Simulation summary

rhodium triantimonide (Im-3, no. 204) was studied in r2SCAN+rVV10, where its energy of formation equals -0.4 eV per atom. As measured, it has a formation enthalpy of -135.2 kJ/mol (powder, high-temperature direct synthesis calorimetry). Within HSE06+D3, C40 tantalum disilicide (P6422, no. 181) is found to have an energy of formation of -0.7 eV per atom. In the lab, it shows a formation enthalpy of -28.5 kcal/mol, or -0.412 eV/atom (hexagonal, 298 K). rutile titanium dioxide (on the r2SCAN structure) was studied in r2SCAN with independent particles and HSE06's gap, where absorption reaches 1 per μm, where its calculated optical gap equals 3.89 eV. In the lab, TiO2 (P42/mnm) shows a band gap of 3.03 eV (rutile). B20 osmium monosilicide was studied in revTPSS, where its volume equals 13 Å³ per atom. In the lab, it shows a volume of 13.22 Å³/atom (diffraction). Within r2SCAN meta-GGA, BaV6O11 (P63/mmc, no. 194) is found to have a lattice constant a of 5.803 Å and a lattice constant c of 13.226 Å. Within r2SCAN0, marcasite-type OsP2 (Pnnm) (on the r2SCAN structure) is found to have a calculated band gap of 2.2 eV. When it is measured, the band gap is 1.2 eV (C18). Within revPBE, perovskite YTiO3 is found to have a volume of 12 Å³ per atom. When it is measured, the volume is 11.47 Å³/atom (127 K, diffraction). Within G0W0@r2SCAN, Sn2P2Se6 (P21/c) (on the r2SCAN+rVV10 structure) is found to have a calculated band gap of 2.0 eV. Measurements on it find a band gap of 1.73 eV (single crystal). Within revPBE, RbPSe6 (Pca21, no. 29) (remark: it relaxed far from the starting structure) is found to have a lattice constant a of 12.907 Å, a lattice constant b of 8.635 Å and a lattice constant c of 12.809 Å. Experimentally, it has a = 11.776, b = 6.858, c = 11.46 Å (293 K, diffraction, on the paper's own axes). Within HSE06 hybrid DFT, GdNi (Cmcm, no. 63) is found to have a volume of 21 Å³ per atom. Measurements on it find a volume of 20.66 Å³/atom (diffraction). cubic double perovskite barium magnesium tungstate was studied in DFT (PBE), where its volume equals 14 Å³ per atom. When it is measured, the volume is 13.32 Å³/atom (diffraction). Within HSE06 hybrid DFT, NaTl-type lithium aluminide is found to have a volume of 16 Å³ per atom.